compound  space group  system  method  remark  result  experiment
CrCaF6  R-3  -  EV93  -  maximum spin magnetic moment on a single atom 1.897 Bohr magnetons  -
Al2NiO4  Imma  -  SCAN+rVV10  -  maximum spin magnetic moment on a single atom 1.655 Bohr magnetons  -
FeBi2SnO6  P21/c  (010) surface, 9.0 Å film  HSE12s  -  maximum spin magnetic moment on a single atom 3.566 Bohr magnetons  -
OsCs2Cl5Br  I4mm  (100) facet, film thickness 3.6 Å  r2SCAN  -  maximum spin magnetic moment on a single atom 1.354 Bohr magnetons  -
TiCrAgS4  P2/m  -  r2SCAN  -  maximum spin magnetic moment on a single atom 2.814 Bohr magnetons  -
AlInB2N4  Pmm2  neutral boron monovacancy, supercell size: 32 atoms  r2SCAN  doubtful  maximum spin magnetic moment on a single atom 0.457 Bohr magnetons  -
CrLiRb2I6  -  thin film exposing the (10-10) face, ~14 Å thick, indexed on the ordered crystal's axes, outermost I replaced by Cl  HSE03  -  maximum spin magnetic moment on a single atom 3.024 Bohr magnetons  -
In3AlSe6  Cm  Hg substituting for In (4-fold site), 1 in 12  rVV10  -  maximum spin magnetic moment on a single atom 0.086 Bohr magnetons  -
orthorhombic perovskite MnKF3  Pnma  -  vdW-DF2  not the ground state  maximum spin magnetic moment on a single atom 4.561 Bohr magnetons  ordered moment = 4.8 μB (for Mn, give or take 0.2, at 10 K, by neutron diffraction, on a powder)
ZnPrSbO  P4/nmm  -  PBEsol+SOC  -  maximum spin magnetic moment on a single atom 1.874 Bohr magnetons; max. abs. orbital moment on a single atom 1.809 Bohr magnetons  -
K3NiO2  P41212  -  HLE16  -  maximum spin magnetic moment on a single atom 0.822 Bohr magnetons  -
VO2  P-1  (100) facet, film thickness 13.8 Å  r2SCAN  -  maximum spin magnetic moment on a single atom 1.455 Bohr magnetons  -
Zn3Mo2O9  P21/m  Bi substituting for Zn (site 2 of 3), 1 in 6  PBEsol  doubtful: differences from other cells or methods may come from unequal k-meshes, smearings or other settings  maximum spin magnetic moment on a single atom 0.126 Bohr magnetons  -
BaPbUCoO6  F-43m  -  r2SCAN  -  maximum spin magnetic moment on a single atom 2.560 Bohr magnetons  -
NiCs2Cl5  I4mm  -  r2SCAN+rVV10  -  maximum spin magnetic moment on a single atom 0.851 Bohr magnetons  -
ZnBa2O3  C2/c  manganese substitutional on zinc, site fraction 1/4  DD-r2SCANH  doubtful: differences from other cells or methods may come from unequal k-meshes, smearings or other settings  maximum spin magnetic moment on a single atom 4.434 Bohr magnetons  -
wolframite-type MoFeO4  P2/c  -  HSE06  -  maximum spin magnetic moment on a single atom 4.060 Bohr magnetons  -
K3ReH6  Fm-3m  -  HSE06  -  maximum spin magnetic moment on a single atom 0.769 Bohr magnetons  -
Ni2SiO4  Fd-3m  W substituting for Ni, 12.5% W  r2SCAN+rVV10  doubtful: differences from other cells or methods may come from unequal k-meshes, smearings or other settings  maximum spin magnetic moment on a single atom 1.668 Bohr magnetons  -
PtMnS4  P2/m  -  LDA (VWN)+U  -  maximum spin magnetic moment on a single atom 3.636 Bohr magnetons  -
V2Y2O7  C2/m  -  r2SCAN+D3(BJ)-ATM  -  maximum spin magnetic moment on a single atom 0.829 Bohr magnetons  -
CaCu3Si4O12  Im-3  -  LDA  -  maximum spin magnetic moment on a single atom 0.587 Bohr magnetons  -
orthorhombic FeYO3  -  (100) facet, film thickness 11.1 Å  HSE06  doubtful: the run may have ended in a false, metastable or unconverged electronic or spin state  maximum spin magnetic moment on a single atom 3.876 Bohr magnetons  -
AlCrIn2O6  R3  -  r2SCAN+rVV10  -  maximum spin magnetic moment on a single atom 2.557 Bohr magnetons  -
MnCd4S5  I-4  -  LMBJ  -  maximum spin magnetic moment on a single atom 4.274 Bohr magnetons  -
MnFr2Cl4  I4/mmm  -  PBEsol  -  maximum spin magnetic moment on a single atom 4.352 Bohr magnetons  -
HCoO2  R-3m  (11-20) surface, 11.4 Å film  HSE06  -  maximum spin magnetic moment on a single atom 2.931 Bohr magnetons  -
TbOCl  P4/nmm  (100) surface, 5.8 Å film  r2SCAN  doubtful: the cell isn't fully relaxed  maximum spin magnetic moment on a single atom 5.889 Bohr magnetons  -
BiAuO2  C2/m  neutral bismuth antisite on the gold site (site 2 of 2), supercell size: 32 atoms  r2SCAN+D3(BJ)-ATM  doubtful: differences from other cells or methods may come from unequal k-meshes, smearings or other settings  maximum spin magnetic moment on a single atom 0.356 Bohr magnetons  -
ZnCoY2  P4/mmm  (110) facet, film thickness 4.8 Å  r2SCAN  -  maximum spin magnetic moment on a single atom 1.112 Bohr magnetons  -
CoAuK2O4  Amm2  (010) facet, film thickness 11.1 Å  PBEsol+U  -  maximum spin magnetic moment on a single atom 1.704 Bohr magnetons  -
thortveitite-type Co2P2O7  -  -  r2SCAN  -  maximum spin magnetic moment on a single atom 2.682 Bohr magnetons  -